Formula	Symmetry	System	Method	Remark	Result	experiment
SrCd2As2	P-3m1, trigonal	(0001) in-plane biaxial strain of +1.2%	DFT-PBEsol	-	lowest optical-branch frequency at the BZ center (negative for an imaginary mode) 60.19 cm^-1	-
tetragonal SrC2	-	-	DFT-PBE	-	atomic volume 19.2 Å³/atom	volume = 19.09 Å³/atom (diffraction)
K3B2Ta2NbO12	Amm2, orthorhombic	-	DFT-r2SCAN	-	calculated band gap E_g 2.88 eV	-
Na6SbBi	P-6m2, hexagonal	-	PW91	-	calculated band gap E_g 0.00 eV	-
MgO	-	-	DFT-PBE	-	atomic volume 9.6 Å³/atom	volume = 9.33 Å³/atom (298 K, diffraction)
ZrSiC2	P63mc, hexagonal	uniaxial strain ∥ [0001]: -0.75%	MACE-MPA-0 (machine-learned potential)	-	atomic volume 13.3 Å³/atom	-
InAlO3	R3m	-3% biaxial strain in the (11-20) plane	DFT-PBEsol	-	lowest optical-branch frequency at the BZ center (negative for an imaginary mode) 180.7 cm^-1; average high-frequency dielectric constant 3.965; polarization-averaged long-wavelength refractive index 1.991	-
TaNiAl2	Fm-3m	-	DFT-PBE	-	N(E) within ~0.2 eV of E_F 0.851 states/eV per atom; ⟨v_F⟩ 3.038 10⁵ m/s	-
Ti5Al2C3 MAX phase	-	(0001) biaxial strain, ε_∥ = +3%, ε_⊥ = 0	DFT (LDA)	-	N(E) within ~0.2 eV of E_F 0.315 states/eV per atom; ⟨σ_∥⟩ (tension positive) 11.71 GPa	-
PtNi5	Cmmm, orthorhombic	-	MACE-MPA-0 (machine-learned potential)	-	atomic volume 11.8 Å³/atom	-
AgAuCuSn	P3m1	-	DFT (LDA)	-	N(E) within ~0.2 eV of E_F 0.343 states/eV per atom	-
cubic perovskite SrSnO3	-	-	DFT-r2SCAN	-	formation enthalpy -2.48 eV/atom	-
Ga3N2Sb	I-4m2, tetragonal	-	PET-OMat-S (machine-learned potential)	-	atomic volume 16.8 Å³/atom	-
NbMo2ReS8	P3m1, trigonal	(0001) biaxial strain, ε_∥ = +3%, ε_⊥ = 0	rev-vdW-DF2	doubtful	largest atomic spin magnetic moment 0.192 μ_B	-
ordered HgSe0.25Te0.75	R3m, rhombohedral	uniaxial strain ∥ [0001]: +0.5%	MACE-MPA-0+D3(BJ) (machine-learned potential)	-	atomic volume 34.1 Å³/atom	-
ordered Sn0.75Si0.25O2	Cmmm, orthorhombic	under 5 GPa	DFT-PBE	-	atomic volume 11.0 Å³/atom	-
GaS	-	free-standing 2D crystal, uniaxial strain ε_yy = -1.5%, y in-plane and ⊥ shortest lattice vector	DFT-PBE	-	electron affinity (EA) 3.63 eV	-
ordered Ta0.5Nb0.5P	Imm2, orthorhombic	(010) in-plane biaxial strain of +0.5%	PET-OMat-S (machine-learned potential)	-	atomic volume 16.1 Å³/atom	-
MgHgZnS3	P3m1, trigonal	-	PBE0@PBE	-	calculated band gap E_g 2.64 eV	-
SrN2	I4/mmm	-	DFT-PBE	-	N(E) within ~0.2 eV of E_F 0.537 states/eV per atom; ⟨v_F⟩ 4.886 10⁵ m/s	-
SnHfO3	Pm-3m, cubic	under 3 GPa	DFT-PBEsol	-	a-axis lattice constant 4.073 Å; ρ 8.486 g cm⁻³; average nearest-neighbor distance ⟨d_NN⟩ 2.205 Å; minimum distance from Hf to its nearest neighbors 2.036 Å; longest Hf bond length in the first coordination shell 2.036 Å; relative change in volume ΔV/V_0 -1.579 %	-
In5AlAs6	Immm, orthorhombic	-	DFT-PBE	-	atomic volume 24.5 Å³/atom	-
B2NP	P-6m2, hexagonal	-	rev-vdW-DF2	-	G_VRH 43.59 GPa; aggregate Young's modulus Y (VRH) 112.7 GPa; C11 438.2 GPa; C12 229.3 GPa; C13 -0.06 GPa; C33 32.31 GPa	-
HfNbSn2S8	Cm, monoclinic	(100) in-plane biaxial strain of -0.5%	PBE+D3(BJ)	-	a-axis lattice constant 23.66 Å; cell parameter along the b axis 3.554 Å; unit-cell edge length c 6.378 Å; ρ 4.912 g cm⁻³; average nearest-neighbor distance ⟨d_NN⟩ 2.508 Å; minimum distance from Hf to its nearest neighbors 2.524 Å	-